{"compound": "Eu3InO", "space_group": "Pm-3m, cubic", "method": "PBEsol", "volume [A^3/atom]": 24.0}
{"compound": "BaPbI", "space_group": "R-3m", "system": "+2% uniaxial strain along [11-20]", "method": "rVV10", "volume [A^3/atom]": 44.2}
{"compound": "Al3B2P5", "space_group": "Imm2", "method": "SevenNet-0 (machine-learned potential)", "volume [A^3/atom]": 16.8}
{"compound": "IrRh2Pt", "space_group": "I-4m2, tetragonal", "method": "HSEsol", "volume [A^3/atom]": 13.7}
{"compound": "ScZrV2Bi2", "space_group": "I4mm, tetragonal", "method": "LDA", "volume [A^3/atom]": 19.7}
{"compound": "BiAuF6", "space_group": "Fm-3m", "method": "HSE06", "volume [A^3/atom]": 20.2}
{"compound": "CaMgRh2N2", "space_group": "Fmmm, orthorhombic", "method": "MS-B86bl", "volume [A^3/atom]": 14.8}
{"compound": "Sb2S2Se", "space_group": "R-3m, rhombohedral", "method": "rVV10", "volume [A^3/atom]": 26.2}
{"compound": "Cu3Au-type ZrPt3", "system": "biaxially strained by +0.75% in the (001) plane", "method": "EAM (force field)", "volume [A^3/atom]": 17.4, "lab value": "unstrained ZrPt3 (Pm-3m): volume = 15.88 Å³/atom (diffraction)"}
{"compound": "K3ScCl6", "space_group": "R-3", "method": "HSE06", "volume [A^3/atom]": 31.2}
{"compound": "Ba4SSe3", "space_group": "P4/mmm, tetragonal", "method": "PBEsol", "volume [A^3/atom]": 34.3}
{"compound": "Ag5Se", "space_group": "P-62m, hexagonal", "method": "PBEsol", "volume [A^3/atom]": 17.3}
{"compound": "V2In", "space_group": "I4/mmm, tetragonal", "system": "uniaxially strained by -1.5% along [001]", "method": "optB88-vdW", "volume [A^3/atom]": 16.0}
{"compound": "MoCuAl4", "space_group": "P4/mmm, tetragonal", "method": "EAM (force field)", "remark": "doubtful: it relaxed to a cell whose proportions differ from the given one's by over 8%", "volume [A^3/atom]": 19.0}
{"compound": "Ba2CdSb2", "space_group": "Cmc21, orthorhombic", "method": "PBEsol", "volume [A^3/atom]": 36.6}
{"compound": "Ca3AsIBr2", "space_group": "P4/mmm, tetragonal", "method": "HSE06", "volume [A^3/atom]": 31.6}
{"compound": "Ca2Au2Ag2Si3Ge", "space_group": "C2, monoclinic", "method": "HSE06", "volume [A^3/atom]": 19.3}
{"compound": "Sc2In2S", "space_group": "R-3m, rhombohedral", "system": "uniaxially strained by -1% along [11-20]", "method": "PBEsol", "volume [A^3/atom]": 21.7}
{"compound": "HgAlTlSnBr4", "space_group": "Cm", "method": "r2SCAN", "volume [A^3/atom]": 32.4}
{"compound": "NbRuGe", "space_group": "P-6m2, hexagonal", "method": "HSE12s", "volume [A^3/atom]": 15.0}
{"compound": "BaMgW2O8", "space_group": "I-4m2, tetragonal", "method": "PBEsol", "volume [A^3/atom]": 16.1}
{"compound": "Mg2La2Ag2Si3Ge", "space_group": "C2, monoclinic", "method": "HISS", "volume [A^3/atom]": 20.6}
{"compound": "Cd3Hg2Te5", "space_group": "I-4m2", "method": "MS1", "volume [A^3/atom]": 34.9}
{"compound": "LaRu2B2", "space_group": "I4/mmm, tetragonal", "method": "PET-OMAD-S (machine-learned potential)", "volume [A^3/atom]": 15.4}
{"compound": "Nb2WC2", "space_group": "R3m, rhombohedral", "method": "OFR2", "volume [A^3/atom]": 12.3}
{"compound": "Zn5SeS3Te", "space_group": "Cm, monoclinic", "method": "Stillinger-Weber (force field)", "volume [A^3/atom]": 22.3}
{"compound": "wolfram (W)", "method": "OFR2", "volume [A^3/atom]": 15.8, "lab value": "volume = 15.85 Å³/atom (298 K, diffraction)"}
{"compound": "LaRhSn3", "space_group": "I4mm, tetragonal", "method": "r2SCAN", "volume [A^3/atom]": 25.1}
{"compound": "HfTiMoZn", "space_group": "F-43m, cubic", "method": "r²SCAN+rVV10", "volume [A^3/atom]": 16.7}
{"compound": "magnesium sulphide (MgS)", "space_group": "R3m, rhombohedral", "method": "r2SCAN", "volume [A^3/atom]": 22.7, "lab value": "MgS (Fm-3m): volume = 17.61 Å³/atom (diffraction)"}
{"compound": "GeSiC2", "space_group": "R3m, rhombohedral", "system": "uniaxially strained by +1% along [0001]", "method": "PET-OMAD-S (machine-learned potential)", "volume [A^3/atom]": 11.6}
{"compound": "RbAuSeTe2", "space_group": "C2/c, monoclinic", "method": "r2SCAN", "volume [A^3/atom]": 35.8}